CdZnSb$_4$ in F222 by PBE -> ρ 6.010 g/cm³, average nearest-neighbour interatomic distance 2.802 Å, lattice parameter along the a axis 4.973 Å, unit-cell edge length b 11.96 Å, c-axis length 12.35 Å, mean distance d$_{avg}$ of the 4 nearest atoms from the Sb site 2.866 Å
AlB$_3$N$_4$ in P-4m2, ε$_{biax}$ = -3% in the (110) plane by r2SCAN -> mean atomic volume 6.6 Å³/atom
Cr$_2$O$_3$S$_3$ in Cmm2 by LDA (remark: doubtful: it includes the strain energy of another functional's geometry) -> formation energy -0.93 eV per atom
LaSH in P4/nmm by r2SCAN+rVV10 -> bulk modulus K 85 GPa
chalcopyrite AgGaSe$_2$ in I-42d by LDA -> mean atomic volume 24.1 Å³/atom; vs expt.: volume = 24.42 Å³/atom (diffraction)
L12 FeNi$_3$ in Pm-3m by r2SCAN -> magnetization M 1.33 μ_B/atom; vs expt.: saturation moment per atom = 1.22 μB (single crystal, 300 K, atomically ordered, volume magnetization)
AuScGa$_2$ in Fm-3m by MACE-MPA-0 (machine-learned potential) -> mean atomic volume 18.2 Å³/atom
Pb$_3$ZrHf$_2$O$_9$ in Pmm2 by PBEsol -> formation energy -2.55 eV per atom
HgSnCO in R3m by PBE+D3 (remark: without LO-TO splitting) -> highest optical phonon frequency at Γ 582 cm-1
FeCoO2 in R-3m by r2SCAN -> density of states N(E) averaged over approximately E$_F$ ± 0.4 eV 0.685 states/eV per atom, spin polarization near E$_F$ -98.50 %, highest spin magnetic moment among all atomic sites 3.814 μB
HfZrN$_2$ in P-6m2, ε$_{biax}$ = -1.5% in the (11-20) plane by PET-MAD-S 1.6 (machine-learned potential) -> mean atomic volume 11.5 Å³/atom
Sn$_2$GeSiO$_8$ in P2/m by HSE06 -> theoretical minimum direct energy gap 3.299 eV
InN in F-43m by PBEsol -> lattice parameter along the a axis 4.987 Å, ρ 6.901 g/cm³, average nearest-neighbour interatomic distance 2.159 Å; vs expt.: a = 4.98 Å (cubic, 300 K), density = 6.97 g/cm³ (cubic, X-ray)
LuAuGe in P63mc, +1.5% uniaxial strain along [11-20], other dimensions held by PET-OMat-S (machine-learned potential) -> strain energy per atom 2.180 meV per atom, σ$_{uniaxial}$ (tensile > 0) 2.260 GPa
MoS$_2$, nanosheet by PBEsol -> CBM depth below vacuum 4.12 eV
Na$_3$VAs$_2$Cl$_2$ in Fmm2 by PBE -> formation energy -0.71 eV per atom
SrCaTi$_2$O$_6$ in P4/mmm by PBEsol -> theoretical band gap 1.83 eV
MgCd$_3$Se$_4$ in Amm2 by PBE -> m$_e$* 0.09 m_0
WMo$_3$S$_5$Se$_3$ in Pm, [010], [001] shear strain component = +2.25% by GFN1-xTB (tight binding) (remark: doubtful: it relaxed to a cell whose proportions differ from the given one's by over 8%) -> theoretical band gap 0.95 eV
PdSeS in Pca2$_1$, ε$_{biax}$ = -0.8% in the (001) plane by rev-vdW-DF2 -> theoretical band gap 0.00 eV; vs expt.: unstrained PdSeS (alloy, Pbca): band gap = 0.65 eV
TiTa2 in P-3m1 by PBE -> lowest optical phonon frequency at Γ (imaginary shown as negative) 82.39 cm-1
AgCu$_2$Sn in Amm2, biaxially strained by +1.5% in the (100) plane, cell otherwise fixed by PW91 -> density of states N(E) averaged over approximately E$_F$ ± 0.2 eV 0.264 states/eV per atom
h-BN-type MgO by PET-MAD-S 1.6 (machine-learned potential) -> mean atomic volume 11.0 Å³/atom; vs expt.: MgO (Fm-3m): volume = 9.34 Å³/atom (diffraction)
In$_2$SeS in P-6m2, ε$_{biax}$ = +1% in the (0001) plane by vdW-DF-C09 -> strain energy per atom 1.366 meV per atom, ⟨σ$_∥$⟩ (tension positive) 0.771 GPa